Computed values

Compound & Space group & Case & Method & Remark & Result & measured \\
\hline
PbFCl-type CaFCl & - & +2.4% biaxial strain in the (100) plane & DFT-PBE & - & static dielectric constant κ 14 & - \\
trigonal ZrV5CN5 & P3m1 & - & DFT-PBEsol & - & atomic volume 9 Å^3/atom & - \\
InGaZnO4 & R3m & - & mBJ & - & calculated bandgap energy 2.9 eV & InGaZnO4 (R-3m): band gap = 3.27 eV (powder, optical gap) \\
perovskite BaSnO3 & - & +2.4% biaxial strain in the (110) plane, other dimensions held & PET-OMAD-S (machine-learned potential) & - & lowest zone-center optical phonon frequency (negative if imaginary) 88.69 cm^-1 & - \\
cubic WIr & Pm-3m & - & LAK & - & ΔH_f 0.5 eV/atom & - \\
monoclinic NbMo3Se2Te6 & Cm & - & DFT (LDA) & doubtful: it includes the strain energy of another functional's geometry & ΔH_f -0.4 eV/atom & - \\
Ge4SSeTe2 & Pm & - & rev-vdW-DF2 & doubtful: the gap is so narrow that the bands may be inverted & harmonic mean of the directional hole effective masses 0.205 m0 & - \\
bcc Fe & Im-3m & - & PET-OMat-S (machine-learned potential) & - & shear modulus (VRH average) 81.41 GPa; Young's modulus (Voigt–Reuss–Hill average) 199.9 GPa; C11 203.6 GPa; C12 81.94 GPa; C44 98.91 GPa; VRH Poisson's ratio 0.228 & shear modulus = 82 GPa (α, 293 K), Young's modulus = 207 GPa (α, bcc, 298 K), C11 = 230 GPa (α, single crystal, 298 K), C12 = 146 GPa (α, 298 K), C44 = 116 GPa (α, 298 K), Poisson's ratio = 0.28 (welded) \\